Simulation summary

compound & space group & system & experiment & functional & remark & result \\
\hline
trigonal Ag2CuAl9 & #164 & - & - & DFT-PBEsol & - & resistivity at 300 K 9 μΩ cm \\
rhombohedral HfW2N3 & #155 & - & - & optB88-vdW & - & density of states within about 0.4 eV of the Fermi level 0.363 states/eV per atom \\
monoclinic CaNi3ZnAl & #10 & under uniaxial strain of -1.5% in the [100] direction & - & DFT-PBEsol & - & lowest optical phonon at the zone centre (negative if imaginary) 117.5 cm⁻¹ \\
MgZn3STe3 & R3m & - & - & DFT-PBEsol & - & volume 27 Å³ per atom \\
tetragonal NaH2N & #113 & -0.5% biaxial strain parallel to (001) & unstrained NaH2N (Fddd): highest zone-centre phonon 3261 cm⁻¹ (powder, 295 K, Raman spectroscopy) & DFT (LDA) & without LO-TO splitting & highest zone-center phonon frequency 3218 cm⁻¹ \\
paraelectric barium aluminate & - & under uniaxial strain of -1.5% in the [0001] direction & - & DFT-PBEsol & - & energy relative to the unstrained cell 2.143 meV/atom; uniaxial stress, positive in tension -2.933 GPa \\
hexagonal WHf3S8 & #187 & - & - & rSCAN & doubtful: it includes the strain energy of another functional's geometry & formation energy -1.4 eV per atom \\
anti-K2NiF4-type Ca4Bi2O & - & - & - & vdW-DF-cx & without LO-TO splitting & highest zone-center phonon frequency 332 cm⁻¹ \\
orthorhombic tin & #63 & - & Sn (β, I41/amd): thermal conductivity 67 W/(m K) & DFT-PBEsol & - & lowest optical phonon at the zone centre (negative if imaginary) 17.22 cm⁻¹; mean lattice thermal conductivity at 300 K 5.208 W/(m K); mean lattice thermal conductivity at 300 K with a single isotope of each element 5.310 W/(m K) \\
GaAl2BP4 & Pmm2 & at 3 GPa & - & PBEsol on HSE06 bands with spin–orbit coupling & doubtful & electron mobility at 300 K (mean over directions) 438.9 cm²/(V s) \\
tetragonal Zr2PdCu3In2 & #115 & - & - & DFT-r2SCAN & - & resistivity at 300 K 19 μΩ cm \\
monoclinic Ca3AlGa2Si2NbO14 & #5 & - & - & DFT-r2SCAN & - & density 3.920 g/cm³; mean distance to the nearest neighbour 1.806 Å; lattice constant a 13.99 Å; lattice constant b 8.062 Å; lattice constant c 4.956 Å; β of the conventional cell 90.46 ° \\
monoclinic PbMg3Zn2Se6 & #8 & - & - & DFT-r2SCAN & - & volume 25 Å³ per atom \\
Ti2HgI2Br2 & C2/m & - & - & DFT-r2SCAN & - & lowest optical phonon at the zone centre (negative if imaginary) 13.60 cm⁻¹ \\
D022 NbAl3 & I4/mmm & - & - & PET-OMat-S (machine-learned potential) & - & volume 16 Å³ per atom \\
trigonal bismuth sulfoiodide & #156 & - & - & DFT (LDA) & - & lowest optical phonon at the zone centre (negative if imaginary) 72.71 cm⁻¹ \\